DFT results

NbTe$_8$V$_3$ [#166], two-dimensional crystal, thickness 1 layer / r2SCAN+D3(BJ) / magnetic moment: 0.35 Bohr magnetons per atom
MnPRb [#129] / DFT-r2SCAN / cell parameter a: 3.821 angstrom / lattice constant c: 11.48 angstrom / density ρ: 3.394 g/cm^3 / mean NN distance: 2.666 angstrom / minimum interatomic distance: 2.308 angstrom; vs experimental value: a = 4.284 Å (292 K, neutron powder diffraction)
HKSe$_3$ [#2], (001) slab, 18.9 Å slab / DFT-PBEsol / surface energy per unit area: 0.21 J/m²
Cu$_2$NiTi [#11], (010) slab, 7.5 Å slab / DFT-HSE06 (remark: doubtful: it includes the strain energy of another functional's geometry) / surface energy per unit area: 1.89 J/m²